Calculated properties

We ran DFT-LDA on FeCo$_2$NiB$_4$ in Pm (under biaxial strain of -2% in the (010) plane) and found that its mean atomic volume is 7.3 Å³ per atom.
In the lab, unstrained TiN (Fm-3m) shows a volume of 9.49 Å³/atom (diffraction). We ran r2SCAN meta-GGA on rock-salt TiN in Fm-3m (-0.5% uniaxial strain along [110]) and found that its mean atomic volume is 9.5 Å³ per atom.